Computed values

1. Sr2AlO3H (I4mm), +3% biaxial strain in the (110) plane: HISS+SOC calculated Eg 5.89 eV
2. CeNI (P4/nmm, tetragonal): LDA+U atomic volume 23.0 Å3/atom
3. Al₅P₃Sb₂ (R3m, rhombohedral): PET-OMat-S (machine-learned potential) (remark: without LO-TO splitting) maximum zone-center phonon frequency (no LO-TO splitting) 428 cm^-1
4. Ir₃Ge (I4/mcm, tetragonal): SevenNet-0 (machine-learned potential) elastic constant C44 53.64 GPa, highest Gamma-point phonon wavenumber of the calculated cell 207.2 cm^-1, Poisson's ratio from the Hill-averaged bulk and shear moduli 0.415, longitudinal wave speed cL in a polycrystal 4.333 km s⁻¹, shear sound speed (polycrystalline) 1.652 km s⁻¹, θD from the mean sound velocity 228.7 K
5. Sn3Si5 (R3m): DFT (LDA) atomic volume 24.2 Å3/atom
6. In3YSb2Te6 (Cm): DFT-r2SCAN calculated Eg (direct) 0.887 eV
7. 33R-silicon carbide, -1% (11-20) biaxial strain: DFT-PBEsol atomic volume 10.2 Å3/atom [lab value: unstrained SiC (P3m1): volume 10.34 Å³/atom (diffraction)]
8. trigonal lithium niobate, +1% (11-20) biaxial strain: PET-OMat-S (machine-learned potential) (remark: without LO-TO splitting) maximum zone-center phonon frequency (no LO-TO splitting) 846 cm^-1 [lab value: unstrained LiNbO3 (R-3): highest zone-centre phonon 738 cm⁻¹ (powder, Raman scattering)]